First-principles data

Calculations on C4 Mo1 Ru1 Ti2 in P2/m, monoclinic with r2SCAN-L yield a density of electronic states g(E) within roughly 0.2 eV on either side of the Fermi level of 0.338 states/eV per atom.
Calculations on As1 In3 N1 P1 in P3m1, trigonal with rev-vdW-DF2 yield a density of electronic states g(E) within roughly 0.2 eV on either side of the Fermi level of 0.119 states/eV per atom.
Calculations on Bi2 Sc1 Si2 Zr1 in P4mm, tetragonal with SG4 yield a density of electronic states g(E) within roughly 0.2 eV on either side of the Fermi level of 0.455 states/eV per atom.
Calculations on FeB-type TiSi in Pnma, orthorhombic (under biaxial strain of +1% in the (001) plane) with r2SCAN yield a density of electronic states g(E) within roughly 0.2 eV on either side of the Fermi level of 0.278 states/eV per atom, a strain energy per atom of 2.963 meV atom⁻¹ and a mean in-plane stress σ_∥ (positive = tensile) of 3.188 GPa.
Calculations on Ti1 W3 in P2/m, monoclinic with HSE03+SOC yield a density of electronic states g(E) within roughly 0.2 eV on either side of the Fermi level of 0.695 states/eV per atom and an average Fermi velocity of 4.102 10⁵ m/s.
Calculations on Ba1 Pd1 Sr1 Zn1 in R3m, rhombohedral with HSE06 yield a density of electronic states g(E) within roughly 0.2 eV on either side of the Fermi level of 0.550 states/eV per atom.
Calculations on N2 Sc2 Ti1 in R-3m, rhombohedral (keeping the Sc₂ZrN₂ lattice) with MS0 yield a density of electronic states g(E) within roughly 0.2 eV on either side of the Fermi level of 0.412 states/eV per atom.
Calculations on Rh2 Zn1 in Fd-3m, cubic (keeping the MgRh₂ lattice) with LDA (remark: doubtful) yield a density of electronic states g(E) within roughly 0.2 eV on either side of the Fermi level of 1.186 states/eV per atom.
Calculations on Mg1 Pd5 Te1 in P4/mmm, tetragonal with PBEsol yield a density of electronic states g(E) within roughly 0.2 eV on either side of the Fermi level of 0.251 states/eV per atom, a G_Hill of 54.87 GPa, a polycrystalline Young's modulus (Hill) of 146.3 GPa, an elastic constant C11 of 196.3 GPa, an elastic constant C12 of 109.1 GPa and an elastic constant C13 of 128.1 GPa.
With rev-vdW-DF2, we obtain for Cu1 Sb2 Te2 Tl3 in P-4m2, tetragonal a density of electronic states g(E) within roughly 0.2 eV on either side of the Fermi level of 0.202 states/eV per atom.
Calculations on Ni1 Si2 Y2 Zn1 in Pmm2, orthorhombic with BLYP yield a density of electronic states g(E) within roughly 0.2 eV on either side of the Fermi level of 0.583 states/eV per atom.
Calculations on B1 Pt3 in P6₃22, hexagonal with vdW-DF-cx yield a density of electronic states g(E) within roughly 0.2 eV on either side of the Fermi level of 0.368 states/eV per atom.
Calculations on B4 Ir1 in R-3m, rhombohedral (keeping the NiB₄ lattice) with PBEsol yield a density of electronic states g(E) within roughly 0.2 eV on either side of the Fermi level of 0.333 states/eV per atom, an orientationally averaged unscreened plasma frequency of 4.900 eV, a ħω_p,ab of 4.674 eV, a ħω_p,c of 5.323 eV, a ρ_0λ averaged over transport directions of 10.56 10⁻¹⁶ Ω m² and an in-plane ρλ product of 11.21 10⁻¹⁶ Ω m².
Calculations on BaMnGe in P4/nmm (-3% biaxial strain in the (100) plane) with PBEsol+SOC yield a density of electronic states g(E) within roughly 0.2 eV on either side of the Fermi level of 1.019 states/eV per atom, a highest spin magnetic moment among all atomic sites of 3.397 μB and a largest magnitude of the atomic orbital moment μ_L of 0.019 μB. In the lab, unstrained BaMnGe (P4/nmm) shows an ordered moment of 3.7 μB (for Mn, by neutron diffraction).
Calculations on Cu1 Mo1 Ni2 in I4/mmm, tetragonal (keeping the MoPtNi₂ lattice) with r2SCAN yield a density of electronic states g(E) within roughly 0.2 eV on either side of the Fermi level of 0.723 states/eV per atom, an average Fermi velocity of 2.296 10⁵ m/s, a spin polarization around the Fermi energy of 37.21 %, a highest spin magnetic moment among all atomic sites of 0.457 μB, an orientationally averaged unscreened plasma frequency of 3.006 eV and a ħω_p,ab of 3.190 eV.
With r2SCAN-L, we obtain for Al1 C2 Hf1 in P4/mmm, tetragonal a density of electronic states g(E) within roughly 0.2 eV on either side of the Fermi level of 0.611 states/eV per atom and an average Fermi velocity of 4.347 10⁵ m/s.
Calculations on Pd1 Pt1 Si2 in Pmn2₁, orthorhombic with AM05 yield a density of electronic states g(E) within roughly 0.2 eV on either side of the Fermi level of 0.272 states/eV per atom.
With OFR2, we obtain for Cu1 Ru2 Zn1 in P4mm, tetragonal a density of electronic states g(E) within roughly 0.2 eV on either side of the Fermi level of 0.497 states/eV per atom and an average Fermi velocity of 4.437 10⁵ m/s.
With MS2, we obtain for Ag1 Mg1 Zn2 in P4/mmm, tetragonal a density of electronic states g(E) within roughly 0.2 eV on either side of the Fermi level of 0.300 states/eV per atom and an average Fermi velocity of 11.55 10⁵ m/s.
With HSE12s+SOC, we obtain for CsCl-type PdLi in Pm-3m a density of electronic states g(E) within roughly 0.2 eV on either side of the Fermi level of 0.161 states/eV per atom and an average Fermi velocity of 13.96 10⁵ m/s.
Calculations on Te2 V1 in R3m, rhombohedral with mBEEF yield a density of electronic states g(E) within roughly 0.2 eV on either side of the Fermi level of 0.177 states/eV per atom, an average Fermi velocity of 1.578 10⁵ m/s, a spin polarization around the Fermi energy of 91.92 % and a highest spin magnetic moment among all atomic sites of 1.378 μB.
With TM, we obtain for Pd3 Si2 in R-3m, rhombohedral (under biaxial strain of +2.4% in the (0001) plane) a density of electronic states g(E) within roughly 0.2 eV on either side of the Fermi level of 0.488 states/eV per atom and a mean in-plane stress σ_∥ (positive = tensile) of 5.794 GPa.
Calculations on Ti2Ru3AgAl2 in I-4m2 with r2SCAN+SOC yield a density of electronic states g(E) within roughly 0.2 eV on either side of the Fermi level of 0.373 states/eV per atom.
Calculations on Ag1 Ru1 W2 in Cmmm, orthorhombic with optB88-vdW yield a density of electronic states g(E) within roughly 0.2 eV on either side of the Fermi level of 0.684 states/eV per atom.